Measurements on bulk KI (B1 (NaCl-type), Fm-3m) find a band gap of 6.2 eV. Calculations on a B2 potassium iodide(110) slab (12.3 Å thick) with HSEsol yield a calculated E_g (direct) of 3.943 eV. Calculations on a GePb₃C₃Sn(11-20) slab [P3m1] (9.9 Å thick) with PBEsol (remark: doubtful: the gap is so narrow that the bands may be crossed or inverted) yield a calculated E_g (direct) of 0.098 eV. With LDA, we obtain for ordered In₀.₂₅Al₀.₇₅P [P3m1] a calculated E_g (direct) of 1.510 eV. With HSE06, we obtain for a nanosheet of Pb₃SnO₄ [Pm] (2-layer) a calculated E_g (direct) of 2.462 eV. Calculations on an Al₃BiAsSb(11-20) slab [P3m1] (6.4 Å thick) with HSE06 yield a calculated E_g (direct) of 0.691 eV. With PBEsol, we obtain for the (010) surface of K2PdO2 [Immm] (7.9 Å film) (remark: doubtful: the gap is so narrow that the bands may be crossed or inverted) a calculated E_g (direct) of 0.114 eV. Experimentally, bulk CdGeAs2 (I-42d) has a band gap of 0.53 eV. With PW91, we obtain for a chalcopyrite cadmium germanium arsenide(110) slab (8.4 Å thick) a calculated E_g (direct) of 0.834 eV. With HSE06, we obtain for a BeCdHgSe₃(11-20) slab [P3m1] (4.1 Å thick) a calculated E_g (direct) of 2.908 eV. With PBE, we obtain for a Sc₂InAlN₄(010) slab [C2/m] (7.9 Å thick) a calculated E_g (direct) of 0.651 eV. With HSE06, we obtain for the (100) surface of LiBGeO4 [I-4] (4.5 Å film) a calculated E_g (direct) of 3.978 eV. Calculations on a slab cut parallel to the (110) plane of aluminum antimonide (approx. thickness 9 Å, P instead of the outermost Sb) with r²SCAN yield a calculated E_g (direct) of 1.032 eV. Calculations on a Ge₂Si(100) slab [Pmn2₁] (3.9 Å slab, dangling bonds saturated with H) with LDA yield a calculated E_g (direct) of 2.044 eV. With LDA, we obtain for NbOI2 [C2] (remark: doubtful) a calculated E_g (direct) of 0.515 eV. Calculations on orthorhombic zinc chloride with HSE06@PBE yield a calculated E_g (direct) of 5.614 eV. Measurements on MgGeN2 (Pna21) find a band gap of 4.28 eV (film, optical transmittance). Calculations on magnesium germanium nitride [P3m1] with SCAN yield a calculated E_g (direct) of 0.446 eV. When Bi2Se3 (tetradymite-type layered, R-3m) is measured, the optical gap is 0.82 eV (few layers, film, 2 layers, optical absorption). Calculations on a nanosheet of paraguanajuatite (bismuth selenide) (3-layer) with HSE06@PBE yield a calculated E_g (direct) of 0.894 eV. Calculations on a SnGeSi₄(010) slab [Imm2] (8.0 Å slab, dangling bonds saturated with H) with HSE06@PBE yield a calculated E_g (direct) of 1.508 eV. Calculations on the (100) surface of Mg5Se2Te3 [C2/m] (9.2 Å film) with PBE0@PBE yield a calculated E_g (direct) of 3.018 eV. Measurements on Mg0.25Zn0.75O (alloy, wurtzite, P63mc) find a band gap of 3.8 eV (film, 300 K, optical absorption). Calculations on the (11-20) surface of MgZn3O4 [R3m] (4.8 Å film) with PBEsol yield a calculated E_g (direct) of 1.804 eV. With PBE0@PBE, we obtain for a nanosheet of SnBiSbS₄ [R3m] (thickness 1 layer) a calculated E_g (direct) of 1.835 eV. Calculations on a Mg₂SnS₃(10-10) slab [P-3m1] (6.6 Å thick) with HSE06@PBE yield a calculated E_g (direct) of 3.070 eV. Calculations on the (11-20) surface of Ga2Te3 [R-3m] (8.1 Å film) with RPBE yield a calculated E_g (direct) of 0.872 eV. In experiments on HfSe2 (P-3m1), the smallest direct gap is 2.02 eV (1T, reflectivity). With HSE06@PBE, we obtain for 1T-HfSe2 [P-3m1] a calculated E_g (direct) of 2.243 eV. Measurements on bulk ScN (rock-salt, Fm-3m) find a smallest direct gap of 2.1 eV. Calculations on a cubic scandium nitride(110) slab (6.3 Å thick) with LDA yield a calculated E_g (direct) of 0.995 eV.